With PBE0-1/3, we obtain for substitutional gallium on the indium site (site 3 of 3) in In7Te10 (R32) (1 in 14) a theoretical widest gap near the Fermi level of 2.892 eV and a theoretical gap between filled and empty levels of 2.892 eV.
With DD-r2SCANH, we obtain for a neutral vacant antimony site in Mg2O6SbSc (R3) (40-atom cell) (remark: doubtful) a theoretical widest gap near the Fermi level of 2.170 eV.
Calculations on neutral hydrogen at an interstitial site in CdSSe2Zn2 (I-4m2) (30-atom cell) with PBEsol+D3 yield a theoretical widest gap near the Fermi level of 0.954 eV and a theoretical gap between filled and empty levels of 0.000 eV.
Calculations on ilmenite-type ZnSiO3 (R-3) with HSE06 yield a theoretical widest gap near the Fermi level of 5.928 eV and a theoretical gap between filled and empty levels of 5.928 eV.
Measurements on undoped CuInS2 (chalcopyrite) find a band gap of 1.5 eV (direct, rounded value). With HSE06, we obtain for substitutional antimony on the indium site in CuAu-ordered CuInS2 (25% Sb) a theoretical widest gap near the Fermi level of 0.627 eV and a theoretical gap between filled and empty levels of 0.627 eV.
With HSE06, we obtain for a neutral vacant indium site in ordered Sc0.25In0.5Al0.25N (Amm2) (32-atom cell) a theoretical widest gap near the Fermi level of 1.028 eV, a theoretical gap between filled and empty levels of 1.028 eV, a net spin moment of the cell of 3 μB and a largest spin moment on one atom of 0.707 μB.
Calculations on Ce substituting for Th in a sheet of Th2S2SeH2 (25% Ce) with rev-vdW-DF2+U yield a theoretical widest gap near the Fermi level of 1.249 eV and a theoretical gap between filled and empty levels of 1.249 eV.
Calculations on O4PtSn (I41md) with HISS yield a theoretical widest gap near the Fermi level of 3.771 eV and a theoretical gap between filled and empty levels of 3.771 eV.
With HSE06, we obtain for a sheet of PSe4Y a theoretical widest gap near the Fermi level of 2.399 eV and a theoretical gap between filled and empty levels of 2.399 eV.
With r2SCANh+SOC, we obtain for a neutral vacant titanium site in PtS3SeTi (Cm) (36-atom cell) (remark: doubtful) a theoretical widest gap near the Fermi level of 0.573 eV.
With HSE06, we obtain for a neutral In vacancy in a sheet of InSbSSe2 (35-atom cell) (remark: doubtful: the cells may differ in a second way, such as a distortion that only some of them made, so their differences needn't come from the stated change) a theoretical widest gap near the Fermi level of 0.841 eV.
Measurements on undoped LaPO4 (P21/c) find a band gap of 8.7 eV. With HISS, we obtain for a neutral Cu interstitial in LaPO4 (P6222) (36-atom cell) a theoretical widest gap near the Fermi level of 2.256 eV, a theoretical gap between filled and empty levels of 1.886 eV, a net spin moment of the cell of 1 μB and a largest spin moment on one atom of 0.152 μB.
Calculations on a neutral vacant sulfur site (next to 4 Cd) in Cd3S2Se4Zn3 (P3m1) (48-atom cell) with DD-RSH-CAM yield a theoretical widest gap near the Fermi level of 2.266 eV and a theoretical gap between filled and empty levels of 2.266 eV.
With r2SCAN, we obtain for substitutional zirconium on the lead site in PbSe2 (I4/mcm) (1 in 8) a theoretical widest gap near the Fermi level of 0.292 eV and a theoretical gap between filled and empty levels of 0.000 eV.
Calculations on I substituting for Se (next to 4 Hg) in Hg2ZnSe3 (P3m1) (1 in 12) with HSE06 yield a theoretical widest gap near the Fermi level of 0.303 eV and a theoretical gap between filled and empty levels of 0.000 eV.
Calculations on Na2YbCdSb2 (Pmc21) with HSE06 yield a theoretical widest gap near the Fermi level of 0.812 eV and a theoretical gap between filled and empty levels of 0.812 eV.
Calculations on substitutional rhodium on the cobalt site in a sheet of AlCl6Co (1 in 4) with HISS yield a theoretical widest gap near the Fermi level of 4.072 eV and a theoretical gap between filled and empty levels of 4.072 eV.
Calculations on Rb4IrO4 (C2/m) with r2SCAN yield a theoretical widest gap near the Fermi level of 0.954 eV and a theoretical gap between filled and empty levels of 0.954 eV.
With LDA, we obtain for neutral oxygen at an interstitial site in F6GaNaSr (P312) (27-atom cell) a theoretical widest gap near the Fermi level of 3.718 eV and a theoretical gap between filled and empty levels of 3.718 eV.
In the lab, As2SSe2 (amorphous) shows an optical gap of 1.94 eV. With r2SCAN+D4, we obtain for As2SSe2 (C2/m) a theoretical widest gap near the Fermi level of 0.787 eV and a theoretical gap between filled and empty levels of 0.787 eV.
With HSE06, we obtain for substitutional bismuth on the magnesium site in ordered Mg0.4Cd0.6Se0.4Te0.6 (I-4m2) (1 in 6) a theoretical widest gap near the Fermi level of 0.886 eV, a theoretical gap between filled and empty levels of 0.368 eV, a net spin moment of the cell of 1 μB and a largest spin moment on one atom of 0.358 μB.
Calculations on a neutral gallium-on-indium antisite (site 2 of 5) in ordered In0.625Ga0.375As0.5Sb0.5 (P1) (32-atom cell) with r2SCANh+SOC yield a theoretical widest gap near the Fermi level of 0.227 eV and a theoretical gap between filled and empty levels of 0.227 eV.
With HSE06, we obtain for Ag4O4STe (P213) a theoretical widest gap near the Fermi level of 1.816 eV and a theoretical gap between filled and empty levels of 1.816 eV.
With HSE06+D3(BJ), we obtain for CuAuF5 (C2/c) a theoretical widest gap near the Fermi level of 3.921 eV, a theoretical gap between filled and empty levels of 3.921 eV and a largest spin moment on one atom of 0.833 μB.
Calculations on substitutional sulfur on the selenium site in P2Se (P21/m) (1 in 8) with BEEF-vdW yield a theoretical widest gap near the Fermi level of 0.319 eV and a theoretical gap between filled and empty levels of 0.319 eV.
With DD-RSH-CAM, we obtain for a neutral magnesium self-interstitial in F5InMg (C2/c) (28-atom cell) a theoretical widest gap near the Fermi level of 6.255 eV and a theoretical gap between filled and empty levels of 6.255 eV.
Calculations on substitutional selenium on the iodine site in AgFeI4 (I-4) (12.5% Se) with r2SCANh (remark: not the ground state; doubtful) yield a theoretical widest gap near the Fermi level of 0.432 eV and a theoretical gap between filled and empty levels of 0.000 eV.
Calculations on substitutional lead on the aluminum site (site 3 of 3) in Al3As3Ga4P4 (R3m) (1 in 9) with HSE06 (remark: doubtful: the k-mesh, or the interpolation on it, may be too coarse) yield a theoretical widest gap near the Fermi level of 0.808 eV, a net spin moment of the cell of 1 μB and a largest spin moment on one atom of 0.112 μB.
In experiments on undoped Cd4SiSe6 (Cc), the band gap is 1.74 eV (single crystal, direct, photocurrent quantum yield spectra). Calculations on Te substituting for Se (site 2 of 6) in Cd4SiSe6 (Cc) (1 in 24) with PBEsol yield a theoretical widest gap near the Fermi level of 0.652 eV and a theoretical gap between filled and empty levels of 0.652 eV.
Experimentally, undoped CdCu2GeSe4 (α, stannite type, I-42m) has a band gap of 1.29 eV. Calculations on substitutional magnesium on the germanium site in stannite CdCu2GeSe4 (I-42m) (1 in 5) with AK13 yield a theoretical widest gap near the Fermi level of 0.660 eV and a theoretical gap between filled and empty levels of 0.000 eV.
As measured, undoped AgBr (Fm-3m) has a band gap of 2.5 eV (powder, UV-vis diffuse reflectance). Calculations on neutral copper at an interstitial site in B1 AgBr (32-atom cell) with r2SCAN yield a theoretical widest gap near the Fermi level of 1.006 eV and a theoretical gap between filled and empty levels of 0.000 eV.
With HSE06, we obtain for substitutional magnesium on the bismuth site in AgBiCl6Fr2 (Fm-3m) (1 in 4) a theoretical widest gap near the Fermi level of 2.685 eV and a theoretical gap between filled and empty levels of 0.000 eV.